formula & space group & case & method & remark & result & lab value \\
\hline
CoAuCu & P3m1 & (11-20) biaxial strain, ε = +1% & r2SCAN meta-GGA & - & lowest optical phonon frequency at Γ (imaginary shown as negative) 57.51 cm^-1 & - \\
MgCN2 (magnesium cyanamide) & P63/mmc & under +2.25% shear between [1-100] and [0001] & GGA-PBEsol & without LO-TO splitting & ω_max(Γ) 2256 cm^-1 & - \\
MgZn2O3 & P3m1 & (0001) biaxial strain, ε = +4.5% & DFT-LDA & - & computed smallest direct gap 1.080 eV & MgZn2O3 (alloy, P63mc): band gap 3.99 eV (film, optical transmission) \\
ZrZnSb2 & Amm2 & - & PET-OMat-S (machine-learned potential) & - & B_0 73 GPa & - \\
Sr2SiF8 & C2/m & +3% strain along the [001] axis, no transverse cell relaxation & HSE06 hybrid DFT & - & computed E_g 8.73 eV & - \\
SrGeF6 & Fm-3m & - & GGA-PBEsol & - & B_0 55 GPa & - \\
Na3NbSe4 & I-43m & - & r2SCAN meta-GGA & - & hole conductivity effective mass (directional harmonic mean) 0.673 m0 & - \\
RbCa2O6I & R-3 & - & HSE06+BSE & - & exciton binding energy (lowest direct state) 1.688 eV; refractive index at λ = 589 nm from the Bethe–Salpeter equation 1.857 & - \\
LaHgAsO & P4/nmm & - & SevenNet-0 (machine-learned potential) & - & E_f -1.65 eV atom⁻¹ & - \\
InAlS3 & R32 & - & GGA-PBEsol & without LO-TO splitting & ω_max(Γ) 369 cm^-1 & - \\
RbLiBr2 & Immm & +0.75% uniaxial strain along [100] & GGA-PBEsol & - & lowest optical phonon frequency at Γ (imaginary shown as negative) 21.95 cm^-1; average electronic part of the relative permittivity 2.810; mean long-wavelength refractive index 1.676 & - \\
Cd2SeTe & R3m & - & HISS & - & computed smallest direct gap 1.329 eV & - \\
Mn3Zn2Al & Cmmm & - & r2SCAN meta-GGA & - & density 6.493 g/cm^3; mean nearest-neighbour (NN) spacing 2.663 Å; cell length a 3.868 Å; b-axis length 11.65 Å; lattice parameter c 3.660 Å; ⟨d⟩ from the Zn site to its 12 NNs 2.690 Å & - \\
La3As2O & Immm & - & HISS & - & lowest optical phonon frequency at Γ (imaginary shown as negative) -109.1 cm^-1 & - \\
CdZr3N & Pmmm & - & GAM & - & E_f -0.49 eV atom⁻¹ & - \\
RhIn2 & I4/mcm & - & GGA-PBEsol & - & B_0 96 GPa & - \\